Computed values

formula & symmetry & system & functional & calculated VBM–CBM gap [eV] & observed \\
\hline
Nb$_{4}$TaC$_{5}$ & No. 38 & - & GGA-PBE & 0.0 & - \\
Mo$_{2}$SSe$_{3}$ & No. 11 & 2D sheet, 2-layer stack & GGA-PBE & 1.2 & - \\
2H-Ag (0001) surface & - & d$_{slab}$ = 4.7 Å & r²SCAN & 0.0 & bulk Ag (Fm-3m): band gap 0 eV (a metal, no gap) \\
vacancy-ordered double perovskite Cs$_{2}$PtI$_{6}$ & - & - & mBJ & 0.9 & band gap 1.3 eV (powder, experimental gap) \\
Cu2GaAlO4 & P-3m1 & - & GGA-PBEsol & 1.4 & CuAl0.5Ga0.5O2 (alloy, R-3m): band gap 2.84 eV (optical absorption) \\
1T-SnSe$_{2}$ & No. 164 & 2D sheet, 3-layer stack & PBEsol+D3(BJ) & 0.6 & bulk SnSe2 (1T layered hexagonal (trigonal), P-3m1): band gap 1.0 eV (optical absorption) \\
W3Ge2Si4 & C2/m & (001) surface, 18.0 Å film & GGA-PBE & 0.0 & - \\
CdZnSe2 & P3m1 & - & GGA-PBEsol & 0.6 & CdZnSe2 (alloy, F-43m): band gap 2.1 eV (experimental value quoted from Adachi's 2009 compilation) \\
Hf$_{4}$CN$_{3}$ (010) surface & No. 12 & d$_{slab}$ = 6.4 Å & GGA-PBEsol & 0.0 & - \\
TaNb$_{2}$W$_{3}$C$_{5}$ & No. 8 & - & optB88-vdW & 0.0 & - \\
β-Ge$_{3}$N$_{4}$ & - & - & HSE06@PBE & 3.6 & - \\
SiO2 & - & (010) film, about 9 Å thick & HSE & 3.2 & - \\
NbSeTe & No. 164 & 2D sheet, 3-layer stack & r²SCAN & 0.0 & - \\
TaNbO$_{5}$ & No. 11 & - & HSE06@PBE & 4.0 & - \\
B$_{2}$NP (11$\bar{2}$0) surface & No. 160 & d$_{slab}$ = 8.7 Å & r²SCAN & 0.6 & - \\
HfO$_{2}$ (001) surface & No. 61 & d$_{slab}$ = 15.1 Å & MS2 & 3.5 & bulk HfO2 (phase not stated): band gap 5.8 eV \\
Li$_{4}$H$_{8}$O$_{4}$Br$_{3}$Cl & No. 6 & - & HSE06@PBE & 5.9 & - \\
Bi2Se3 & Pnma & (100) surface, 5.8 Å film & PBEsol+D3 & 1.0 & bulk Bi2Se3 (tetradymite type, R-3m): band gap 0.28 eV \\
InGaSSe & No. 187 & - & HSE & 1.5 & - \\
Al3InN4 & P-43m & - & GGA-PBEsol & 2.5 & - \\
Fe2O3 & R-3c & (0001) surface, 8.9 Å film & GGA-PBE & 0.0 & bulk Fe2O3 (hematite, R-3c): band gap 2.2 eV (direct) \\
Ga3As2Sb & I-4m2 & (100) surface, 10.3 Å film & HSEsol & 1.2 & - \\
YIn3 & - & (111) film, about 10 Å thick, with Al for the outermost In & WC & 0.0 & - \\
Pt$_{2}$GeSi & - & (010)-oriented slab, ca. 12 Å thick, in the ordered crystal's own setting, outermost Ge sites occupied by Sn & GGA-PBE & 0.0 & - \\